NaO₆SbTe (space group P3̄1c, No. 163); r2SCAN; shear modulus: 36 GPa; Young's modulus: 91 GPa
Ge₆Pt₄Y₃ (014) surface (space group P2₁/m, No. 11); r2SCAN; work function: 4.20 eV
GaO₄Ru (space group P2₁/c, No. 14); harmonic phonons in HSE06 (as a correction to r2SCAN's, with PBEsol+U's Born charges); mean phonon frequency by HSE06: 401 cm⁻¹; zero-point energy by HSE06: 74.5 meV per atom; lowest phonon among the waves that double the cell (negative if imaginary) by HSE06: 103 cm⁻¹; top of the phonon spectrum by HSE06: 827 cm⁻¹; root-mean-square displacement of Ga along one axis at 0 K by HSE06: 0.0371 Å; mean force constant of Ga by HSE06: 225.2 N/m
MgB₂O₄ (magnesium metaborate) (space group P2₁/c, No. 14), temperature: 300; r2SCAN; lattice thermal conductivity in its best direction at 300 K by the Boltzmann equation in r2SCAN: 3.85 W/(m K); mean lattice thermal conductivity with one isotope of each element at 300 K by the Boltzmann equation in r2SCAN: 3.62 W/(m K); share of the heat-carrying phonons' scattering that is by four-phonon collisions at 300 K by the Boltzmann equation in r2SCAN: 12.1 %; free path beyond which half of the heat is carried at 300 K by the Boltzmann equation in r2SCAN: 7.3 nm; lattice thermal conductivity along a at 300 K by the Boltzmann equation in r2SCAN: 3.17 W/(m K); lattice thermal conductivity along b at 300 K by the Boltzmann equation in r2SCAN: 3.71 W/(m K)
Ba₂CuPt (space group R3m, No. 160); optB86b-vdW; formation energy: -0.46 eV per atom
DyS₆Sb₃ (space group P2₁/m, No. 11); HSE06 (remark: 4f levels left out); calculated least direct gap: 1.55 eV; calculated band gap with spin-orbit coupling: 1.46 eV
InO₆Y₃ (space group R3̄, No. 148); r2SCAN0; calculated band gap: 6.39 eV [measured: Y1.5In0.5O3 (alloy, Ia-3): band gap 4.7 eV (film, UV-vis transmission)]
Ag₂AlInO₄ (space group P3̄m1, No. 164); r2SCAN; formation energy: -1.62 eV per atom
SnS₂ (tin disulfide) (space group P2₁/c, No. 14); HSE06+D3; calculated band gap: 2.87 eV [measured: SnS2 (CdI2 type, berndtite, P-3m1): band gap 2.2 eV]
AlMn₂Pd₄Sn (space group R3̄m, No. 166), gap: HSE06; r2SCAN, with independent particles; thickness for an optical density of 3 at 193 nm: 65 nm; film's refractive index n at 193 nm: 1.60; film's extinction coefficient k at 193 nm: 1.68
CaAl₂O₄ (monocalcium aluminate) (space group Fd3̄m, No. 227); HSE06; lattice thermal conductivity along a at 300 K by the Boltzmann equation in HSE06: 8.44 W/(m K); lattice thermal conductivity along b at 300 K by the Boltzmann equation in HSE06: 8.44 W/(m K); lattice thermal conductivity along c at 300 K by the Boltzmann equation in HSE06: 8.44 W/(m K); free path beyond which half of the heat is carried at 300 K by the Boltzmann equation in HSE06: 20.6 nm; mean lattice thermal conductivity with one isotope of each element at 300 K by the Boltzmann equation in HSE06: 8.47 W/(m K); share of the heat-carrying phonons' scattering that is by four-phonon collisions at 300 K by the Boltzmann equation in HSE06: 3.3 %
SbScTe₃ (space group Pnma, No. 62); r2SCAN+rVV10; static dielectric constant: 27.0